Calculated properties

AlIn2As3 [I-4m2] (in the In2AlP3 lattice) was studied in GW (G₀W₀@PBEsol), where its computed smallest direct gap equals 1.685 eV.

Within PBEsol, zinc-blende BP [F-43m] ((001) in-plane biaxial strain of -1.2%) is found to have a computed smallest direct gap of 3.320 eV. In the lab, BP (F-43m) shows a smallest direct gap of 4.25 eV (film, photo- and electroreflectance).